Calculated properties

zinc-blende cadmium(II) telluride (space group F-43m), (111) in-plane biaxial strain of +3%, no out-of-plane cell relaxation by r2SCAN (remark: without LO-TO splitting) => highest-frequency Γ mode without LO–TO splitting 126 1/cm [measured: unstrained CdTe (F-43m): highest zone-centre phonon = 141 cm⁻¹ (Raman scattering)]
V2MoReSeS7, sheet by HSEsol (remark: doubtful) => E_vac − E_CBM 4.81 eV
Hf2TiWSi4 (space group Pmmm), at 12 GPa by RPBE => density of states N(E) averaged over approximately E_F ± 0.2 eV 0.509 states/eV per atom
SrAl2TiO6 (space group P4/mmm) by PBE => calculated direct gap E_g,dir 0.864 eV